Calculated properties

1. monoclinic titanium disulfide [P21/c, no. 14]: HSE06 hybrid DFT calculated band-gap energy 0.84 eV; vs expt.: TiS2 (P-3m1): band gap 0.2 eV (approximate, degenerate semiconductor)
2. InN [F-43m], -4.5% biaxial strain in the (110) plane: GFN1-xTB (tight binding) E(ε) − E(0) 28.91 meV/atom, average in-plane normal stress (+ tensile, − compressive) -6.160 GPa
3. rhombohedral KInCl2 [R-3m, no. 166]: PBEsol+D3(BJ) (remark: doubtful: it relaxed to a cell whose proportions differ from the given one's by over 8%) electron band mass 0.46 mₑ
4. Ti3S5O [P31m]: HSE06+D3(BJ) harmonic average of the effective mass of holes over crystal directions 0.578 mₑ
5. CrB-type CaSi [Cmcm], -2% uniaxial strain along [100]: r2SCAN meta-GGA (remark: without LO-TO splitting) highest Γ-point phonon frequency 377 cm-1; vs expt.: CaSi (Cmcm): highest zone-centre phonon 355.9 cm⁻¹ (film, micro-Raman at room temperature)
6. orthorhombic YAu4In [Cmmm, no. 65]: DFT (PBEsol) E_form -0.54 eV/atom
7. rhombohedral V2Mn3Si [R-3m, no. 166]: r2SCAN meta-GGA (remark: doubtful) near-Fermi-level density of states (DOS, window half-width ≈ 0.2 eV) 0.700 states/eV per atom, spin polarisation near the Fermi level 0.01 %, max. atomic spin moment m_s 2.442 μB
8. tetragonal CaZnO2 [I41/amd, no. 141]: DFT (PBEsol) E_form -2.20 eV/atom
9. orthorhombic MgZnO2 [Pmn21, no. 31], (001)-plane biaxial strain: +1.6%: rigid-ion Morse (force field) E(ε) − E(0) 1.095 meV/atom, average in-plane normal stress (+ tensile, − compressive) 0.813 GPa
10. delafossite AgAlO2 [R-3m]: DFT (PBEsol) elastic modulus C33 498.9 GPa, elastic modulus C44 21.21 GPa, polycrystalline Poisson's ratio ν (Hill average) 0.331
11. SrTaN2 [R-3m]: DFT (PBEsol) atomic volume 12.9 Å³/atom
12. tetragonal Zr2GeSiO8 [I-4, no. 82]: AM05 calculated E_g (direct) 4.259 eV
13. tetragonal Sc2RuAgC [P4/mmm, no. 123]: vdW-DF2 elastic modulus C33 345.2 GPa, elastic modulus C44 37.11 GPa, polycrystalline Poisson's ratio ν (Hill average) 0.293, aggregate compressional wave velocity V_P 5.607 km/s, polycrystalline transverse sound velocity 3.035 km/s, θ_D from the mean sound velocity 389.2 K
14. pyrite-type silica, at 3 GPa: vdW-DF3-opt1 (remark: without LO-TO splitting) highest Γ-point phonon frequency 813 cm-1; vs expt.: SiO2 (rutile (stishovite), P42/mnm) at ambient pressure: highest zone-centre phonon 967 cm⁻¹ (Raman scattering)
15. rhombohedral AgRhS2 [R-3m, no. 166]: HSE06 hybrid DFT calculated band-gap energy 1.72 eV
16. cubic Ni4InGe3 [Im-3m, no. 229], at the lattice parameters of Ni4AlGe3: mBEEF near-Fermi-level density of states (DOS, window half-width ≈ 0.2 eV) 0.366 states/eV per atom, max. atomic spin moment m_s 0.000 μB